[LDA] Co3Ge2 (P-6m2) (remark: doubtful): volume = 12 Å³ per atom
[PBE] In4Te3S (Cmmm), +0.8% biaxial strain in the (001) plane: volume = 33 Å³ per atom
[PET-MAD-S 1.6 (machine-learned potential)] CaMg₂Pb (P4/mmm, no. 123): volume = 28 Å³ per atom
[optB88-vdW] HgY (Pm3̄m, no. 221): volume = 26 Å³ per atom [expt.: volume = 24.92 Å³/atom (diffraction)]
[PBE+D3(BJ)] CuAu-type copper indium diselenide, under uniaxial strain of +3% in the [001] direction: volume = 25 Å³ per atom [expt.: unstrained CuInSe2 (I-42d): volume = 24.30 Å³/atom (293 K, diffraction)]
[r2SCAN+rVV10] B2 platinum manganese (Pm3̄m, no. 221) (remark: not the ground state): volume = 15 Å³ per atom [expt.: MnPt (P4/mmm): volume = 14.66 Å³/atom (diffraction)]
[PET-OMat-S (machine-learned potential)] Ga₃InN₃Sb (Pmm2, no. 25): volume = 16 Å³ per atom
[rev-vdW-DF2] CdI2-type iron(II) bromide: volume = 24 Å³ per atom [expt.: volume = 25.63 Å³/atom (293 K, diffraction)]
[r2SCAN] AlSn₃V₁₂ (Pmmm, no. 47): volume = 15 Å³ per atom
[PBE+D3(BJ)] NbS₄W (P6̄m2, no. 187): volume = 18 Å³ per atom
[GFN1-xTB (tight binding)] Al₂As₃Ga (P3m1, no. 156): volume = 22 Å³ per atom
[PBE] BiGe₂SbSe₄Te (Cm, no. 8), (100) in-plane biaxial strain of -3.6%: volume = 28 Å³ per atom
[MACE-MPA-0 (machine-learned potential)] NbSi₄Zr (F222, no. 22), at 2.5 gigapascals: volume = 15 Å³ per atom
[PBEsol] Co₂Ni₃Pd (P3m1, no. 156), (0001) in-plane biaxial strain of -4.5%: volume = 11 Å³ per atom
[LAK] GaIn₃Se₂Te₂ (C2, no. 5), under uniaxial strain of -0.8% in the [001] direction: volume = 35 Å³ per atom
[PBEsol] strontium iron niobate (P4/mmm, no. 123), (110) in-plane biaxial strain of +1.5%: volume = 12 Å³ per atom